Computed values

At the r²SCAN+rVV10 level, orthorhombic GdIrGe (Pnma, #62) shows a maximum local magnetic moment of 7.07 Bohr magnetons, a saturation magnetization of 0.00 T, an absolute DOS spin polarization at EF of 0.00 % and a min(E_non-FM) − EFM of -6 meV per magnetic atom.

According to r²SCAN+rVV10, the orthorhombic Cd4TeSe3 (010) surface (Pmm2, #25) has a surface energy of 0.43 J/m^2.

According to r²SCAN, cubic Cs2RbYBr6 (Fm-3m, #225) has a calculated minimum vertical gap between the valence and conduction bands of 4.92 eV.

According to r²SCAN, the β-ZrSi (111) surface has a vacuum work function of 4.12 eV.

According to r²SCAN+D4, the monoclinic ZrNbTe4 (100) surface (C2/m, #12) has a surface energy of 0.15 J/m^2.

According to r²SCAN, rhombohedral Ca2YSbO6 (R-3, #148) has a high-frequency dielectric constant ε∞ (r2SCAN) of 3.65.

At the r²SCAN level, the tetragonal Ti2Mo3Si3 (231) surface (I4/m, #87) shows a surface energy of 2.47 J/m^2.

At the HSE06+D3 level, monoclinic As2S3 (P21/c, #14) shows a volume per atom of 21.8 Å^3/atom. As measured, it has a volume of 23.38 Å³/atom (diffraction).

At the r²SCAN level, hexagonal LaHSiO3 (P-62c, #190) shows a net magnetic moment μ of 0.00 μ_B/atom.

At the HSEsol level, K8LiAg7Bi8Cl40 (C2) shows a volume per atom of 30.6 Å^3/atom.

According to r²SCAN, the tetragonal Zr4CuGe (310) surface (I422, #97) has a surface energy of 1.95 J/m^2.

At the the study of doping limits (r²SCAN, against HSE06's band edges) level, orthorhombic Ca2CdAs2 (Cmc21, #36) shows an n-type dopability limit below the conduction-band minimum (CBM) of 0.116 eV and a p-type Fermi-level pinning energy above the valence-band maximum of 0.07 eV.

According to r²SCAN, the hexagonal SrCu3Si2 (10-11) surface (P6/mmm, #191) has a vacuum work function of 3.27 eV.

According to HSEsol, tetragonal CaZn7Sn8As16 (I-4, #82) has a density of 5.39 g cm⁻³ and an E_hull (compound itself excluded from the hull) of 43 meV/atom.

According to r²SCAN, trigonal YAlTeO6 (P312, #149) has a ΔEf of -2.60 eV atom⁻¹.

According to r²SCANh, BaMg24Zn7S32 (P-43m) has a net magnetic moment μ of 0.00 μ_B/atom.

At the r²SCAN+U level, gamma-LiFeO2 shows a volume per atom of 8.9 Å^3/atom.

According to G₀W₀@r²SCAN, rhombohedral CdGaSbTe (R3m, #160) (start: r²SCAN) has a minimum over k of Ec(k) − Ev(k) in r2SCAN-based G0W0 of 0.61 eV and an energy of the minimum direct gap above Eg in r²SCAN-based G₀W₀ of 0.00 eV.

According to r²SCAN+U+rVV10, rhombohedral Cr2Ta2O11 (R-3m, #166) has a calculated minimum vertical gap between the valence and conduction bands of 2.21 eV.

According to r²SCAN, monoclinic Ag16CuHg7Si8O32 (P2, #3) (remark: the magnetic order is undecided) has a net magnetic moment μ of 0.02 μ_B/atom.

According to r²SCAN, the (001) surface of Zr3RuO (Cmcm) has a surface energy of 1.74 J/m^2.

According to r²SCAN (on a learned potential's structures, which DFT didn't relax again where its forces were small, with any size correction from that potential's own relaxations), CaGd2O4 (Pnma) (remark: here with no correction for the supercell's size) has an interstitial Cu migration barrier along the lowest-energy path of 0.787 eV.

According to r²SCAN, orthorhombic AuSi (Imma, #74) has a ΔEf of 0.32 eV atom⁻¹.

According to r²SCAN+rVV10, monoclinic Rb5As2Br2 (C2/m, #12) has a compression modulus of 12 GPa.

At the RPBE level, the cubic HfZr3CN3 (100) surface (Pm-3m, #221) shows a DFT-RPBE adsorption energy E_ads of C of 2.26 eV.

At the r²SCAN level, the (001) surface of Mg4Ti5SnO16 (Cm) (remark: may be polar) shows a surface energy of 1.12 J/m^2.

According to the study of a defect (r²SCAN, against HSE06's band edges), interstitial Ru in Hf7SiO16 (P1) has a defect formation energy at mid-gap under the most favorable growth conditions of 3.49 eV and an E_f(Ru_i) at EF = E_VBM + Eg/2 with μ_Ru at its elemental value of 3.49 eV.

At the HSE06 level, monoclinic Ge2Nb2O7 (P21, #4) shows a calculated minimum vertical gap between the valence and conduction bands of 2.72 eV.

According to r²SCAN, orthorhombic La3ZnN (Pnma, #62) has a volume per atom of 25.9 Å^3/atom.

At the r²SCAN level, Ca3Al8OsO16 (P1) (remark: the magnetic order is undecided) shows a net magnetic moment μ of 0.07 μ_B/atom.

According to r²SCAN, V3CS (Cmcm) (no spin) has a density of 5.83 g cm⁻³, a cohesive energy per atom of 5.61 eV atom⁻¹ and an electronic DOS g(EF) of 0.796 per eV per atom.

According to r²SCAN, BeZnSn2As4 (I-4) has a volume per atom of 23.7 Å^3/atom.